First-principles data

compound	symmetry	system	functional	remark	result	experiment
MnO<sub>6</sub>Ti<sub>2</sub>Zn	R3	-	rigid-ion Morse (force field)	-	bulk modulus 152 GPa	-
F<sub>3</sub>Li<sub>2</sub>Na	I4/mmm	uniaxially strained by -1% along [001]	HSE06@PBE	-	calculated band gap 9.52 eV	-
AlB<sub>7</sub>N<sub>8</sub>	Pmm2	-	rev-vdW-DF2	doubtful	mean electron effective mass 0.93 m_e	-
3C-SiC	F-43m	-	PET-MAD-S 1.6+D3(BJ) (machine-learned potential)	-	volume 10.2 Å³/atom	volume 10.35 Å³/atom (diffraction)
Co<sub>9</sub>Fe	P-6m2	at a pressure of 4.5 GPa	WC	-	net magnetic moment 1.60 μB/atom	-
BrCl<sub>4</sub>Li<sub>5</sub>	I4/mmm	-	GGA-PBEsol	-	calculated smallest direct gap 5.887 eV	-
Cd<sub>6</sub>S<sub>5</sub>Te	P3m1	(0001) in-plane biaxial strain of -0.75%	GGA-PBEsol	-	energy relative to the unstrained cell 1.113 meV/atom; mean in-plane stress, positive in tension -0.722 GPa	-
AlBe	P-6m2	at a pressure of 2 GPa	r²SCAN	-	volume 12.4 Å³/atom	-